| crystal | symmetry | case | functional | calculated E_gap [eV] | observed |
|---|---|---|---|---|---|
| hexagonal-diamond Ge | P63/mmc | (0001) surface, 16.8 Å film, hydrogen-capped | GGA-PBEsol | 0.00 | - |
| white tin (Sn) | - | (100) surface, d_slab = 14.5 Å | PBE+SOC | 0.00 | bulk Sn (I41/amd): band gap = 0 eV (a metal, no gap) |
| CdMgO₆Zn₄ | Cm | - | GGA-PBEsol | 0.74 | - |
| ordered BiSb₃Se₂.₅S₀.₅Te₃ | Pm | - | PBE+D3(BJ) | 0.33 | - |